| Crystal | Symmetry | System | Theory | Remark | Result | experimental value |
|---|---|---|---|---|---|---|
| NaMgSbCl6 | P312 | - | hybrid DFT (HSE06) | - | calculated minimum vertical band gap 4.162 eV | - |
| Nb10Si6C | P-31m | - | DFT (r2SCAN) | - | density of states within about 0.4 eV of the Fermi energy 0.451 states/eV per atom | - |
| CuCoPtPd | Pmmm | - | DFT-LDA | - | net magnetization 0.62 μ_B/atom | - |
| MnCoHfSi2 | I-4m2 | - | DFT-LDA | - | density of states within about 0.2 eV of the Fermi energy 0.715 states/eV per atom; shear modulus (VRH average) 87.85 GPa; E_VRH 231.2 GPa; elastic stiffness c11 290.3 GPa; elastic stiffness c12 162.2 GPa; elastic stiffness c13 168.7 GPa | - |
| orthorhombic bismuth triselenide | - | uniaxial strain ε = +1.5% along [010] | PET-OMat-S (machine-learned potential) | - | cell volume per atom 30.4 Å^3/atom | unstrained Bi2Se3 (Pnma): volume = 28.11 Å³/atom (diffraction) |
| MnTiF6 | Fm-3m | - | DFT (PBEsol) | - | cell volume per atom 15.4 Å^3/atom | - |
| MoReS4 | P-6m2 | under an applied pressure of 0.5 GPa | HLE17 | - | density of states within about 0.2 eV of the Fermi energy 0.424 states/eV per atom; near-E_F spin polarization 70.55 %; maximum site-projected spin moment 0.811 μB | - |
| BaPtCdGa2 | I-4m2 | - | vdW-DF2 | doubtful: it relaxed to a cell whose proportions differ from the given one's by over 8% | density of states within about 0.2 eV of the Fermi energy 0.506 states/eV per atom | - |
| TiMnAs | P-62m | parallel spin configuration | LDA+SOC | - | maximum site-projected spin moment 0.390 μB; magnitude of the largest atomic orbital magnetic moment 0.002 μB | - |
| Sc9Al3O2 | P-3m1 | - | DFT (r2SCAN) | - | cell length a 6.229 Å; c-axis lattice parameter 7.643 Å; volumetric mass density 3.346 g/cm³; mean distance to the closest neighbouring atom 2.397 Å; shortest center-to-vertex distance in the O coordination polyhedron 2.181 Å; largest O–ligand distance in the first coordination shell 2.218 Å | - |
| Ga4Al3N3As4 | Imm2 | - | hybrid DFT (HSE06) | - | calculated minimum vertical band gap 0.712 eV | - |
| BePb3S4 | P-43m | - | DFT-LDA | - | formation energy -0.42 eV/atom | - |
| FeCo4Cu8 | C2/m | at 8 GPa | HISS | - | density of states within about 0.4 eV of the Fermi energy 0.234 states/eV per atom; near-E_F spin polarization -17.39 %; maximum site-projected spin moment 3.219 μB | - |
| InGaB4As6 | Cm | -2% uniaxial strain along [001] | hybrid DFT (HSE06) | - | cell length a 6.316 Å; unit-cell parameter b 10.92 Å; c-axis lattice parameter 6.195 Å; volumetric mass density 5.620 g/cm³; mean distance to the closest neighbouring atom 2.141 Å; shortest center-to-vertex distance in the As coordination polyhedron 2.069 Å | - |
| CrIr2 | Cmcm | - | MS1 | doubtful: it includes the strain energy of another functional's geometry | formation energy -0.13 eV/atom | - |
| LiMnAs | P4/nmm | at the lattice parameters of CrMnAs | DFT-LDA | - | net magnetization 0.86 μ_B/atom | - |
| PtMoS4 | C2/m | - | DFT (r2SCAN) | - | density of states within about 0.2 eV of the Fermi energy 0.504 states/eV per atom | - |
| Ti4WCu3 | P4/mmm | - | DFT (r2SCAN) | - | volumetric mass density 7.894 g/cm³; mean distance to the closest neighbouring atom 2.677 Å; cell length a 3.131 Å; c-axis lattice parameter 12.14 Å; mean W-site bond distance (CN = 8) 2.691 Å | - |
| Ru4NiAl5 | C2/m | - | N12 | - | formation energy -0.71 eV/atom | - |
| cubic barium titanium oxide | Pm-3m | - | r2SCAN+D3(BJ)-ATM | - | minimum optical phonon frequency ω_min at the Γ point (imaginary modes negative) -213.1 cm⁻¹; average high-frequency dielectric constant 6.034; n_∞ (orientational average) 2.456; double refraction (n_e − n_o) 0.000 | refractive index = 2.4 (cubic perovskite, single crystal); BaTiO3 (P4mm): electronic permittivity = 5.8 (from n squared), size of the birefringence = 0.07 (single crystal) |
| RuPt6Ni | P4/mmm | - | PET-OMat-S (machine-learned potential) | - | cell volume per atom 14.8 Å^3/atom | - |
| alpha-lead monoxide | - | strained +6.75% in shear between [100] and [001] | r2SCAN+rVV10 | - | calculated minimum vertical band gap 2.696 eV | unstrained PbO (P4/nmm): smallest direct gap = 2.84 eV (300 K, optical absorption) |
| Cs2TaOBr5 | I4mm | - | DFT (r2SCAN) | - | hole effective mass m_h* harmonically averaged over directions 1.314 mₑ | - |
| BaPbSn2O6 | Amm2 | - | DFT (PBEsol) | - | calculated electronic band gap 1.27 eV | - |